DFT results

formula, symmetry, case, theory, remark, result, observed
TiSn(BO3)2, R-3, -, HSE06, -, computed band-gap energy 3.17 eV, -
EuSO4, I-42m, -, r²SCAN, -, magnetic energy difference ΔE = E_other − EFM (lowest-energy other order) 1 meV per magnetic atom, -
GaTeI, P3m1, -, r2SCAN+rVV10, -, theoretical density 5.16 g/cm³; energy above the convex hull of competing phases 19 meV/atom; cohesive energy Ec 2.80 eV atom⁻¹, GaTeI (phase not stated): density 4.75 g/cm³
AgCuSe, C2/m, -, r2SCAN+rVV10, -, theoretical density 7.26 g/cm³; cohesive energy Ec 3.45 eV atom⁻¹; D(EF) 0.076 per eV per atom, AgCuSe (eucairite): density 7.7 g/cm³
LiSiB, P6_3mc, -, r²SCAN, -, shear modulus 132 GPa; E 290 GPa, -
LaUIr2Si6, P4mm, -, GGA-PBE, -, volume 17.7 Å³/atom, -
CsOs2P2, I4/mmm, -, r²SCAN, -, theoretical density 8.38 g/cm³; energy above the convex hull of competing phases -65 meV/atom; cohesive energy Ec 5.21 eV atom⁻¹; D(EF) 0.49 per eV per atom, -
InAlTe3, Cc, -, r2SCAN+rVV10, -, heat of formation -0.47 eV atom⁻¹, -
Cs6Pd2Pt, Cmcm, -, GGA-PBE, -, theoretical density 5.18 g/cm³; energy above the convex hull of competing phases 85 meV/atom; cohesive energy Ec 1.85 eV atom⁻¹, -
K2SiTe3, C2/m, -, HSE06, -, computed minimum direct band gap 1.65 eV, -
BaSmCuS3, Cmcm, -, HSE06, -, volume 24.0 Å³/atom, -
CsCl-type TlI, -, -, r²SCAN, -, high-frequency dielectric constant 6.46, "TlI (Cmcm): electronic permittivity 7.7 (square of refractive index, labelled sodium D line)"
Mn3WO6, R3, -, r²SCAN, -, largest local moment 4.09 μ_B; μ0M 0.00 T; magnetic energy difference ΔE = E_other − EFM (lowest-energy other order) -64 meV per magnetic atom, "ordered moment 4.2 μB (Ni3TeO6-type, for Mn, 5 K, neutron powder diffraction)"
MgCl2, Pnnm, spin-restricted, GGA-PBE, -, volume 22.5 Å³/atom, MgCl2 (P-3m1): volume 22.68 Å³/atom (diffraction)
AgMnVO4, Pc, -, r²SCAN, -, theoretical density 4.10 g/cm³; energy above the convex hull of competing phases 117 meV/atom; cohesive energy Ec 5.06 eV atom⁻¹, -
Ni3GaSb, P-6m2, -, r²SCAN, -, volume 13.8 Å³/atom, -
RbCuZrS3, Cmmm, -, r2SCAN+rVV10, the crystal is unstable, ΔE_rxn for S(s) loss 1.78 eV per S atom, -
BaGa4, I4/mmm, -, the RPA on formation and cohesion (on PBEsol's orbitals), -, energy of formation from the elements within the RPA -0.49 eV atom⁻¹; E_coh (RPA) 2.97 eV atom⁻¹, -
AgCuS, Pnma, -, r²SCAN, -, shear modulus 18 GPa; E 48 GPa, -
NiUO4, I-4m2, -, r2SCAN+U, -, heat of formation -2.46 eV atom⁻¹, -
Ni2F7, Cm, -, r2SCAN+U, -, computed band-gap energy 0.98 eV, -
PbFe2O4, R3, -, r2SCAN+U, -, theoretical density 5.23 g/cm³; energy above the convex hull of competing phases 84 meV/atom, -
KV2F6, Ima2, -, r2SCAN+rVV10, -, heat of formation -3.22 eV atom⁻¹, -
VB2, P6_3/mmc, -, r²SCAN, -, heat of formation -0.68 eV atom⁻¹, "VB2 (hexagonal, P6/mmm): formation enthalpy -203.9 kJ/mol"